Calculated properties

compound	space group	functional	bulk modulus K [GPa]	experimental value
Bi2Zr5O13	P21/c	r²SCAN	108	-
α-quartz-type FePO4	P3121	r²SCAN	25	bulk modulus 24.2 GPa (high-pressure neutron powder diffraction)